At the evGW0@r2SCAN level, AgAlSe₂ (space group P3m1) (uniaxial strain ε = +1.5% along [1-100]) shows a theoretical Eg^dir of 2.194 eV. As measured, unstrained AgAlSe2 (I-42d) has a band gap of 2.55 eV.
According to HSE, NbRhPb (space group F-43m) (on the lattice of NbRhSn) has a theoretical Eg^dir of 1.699 eV.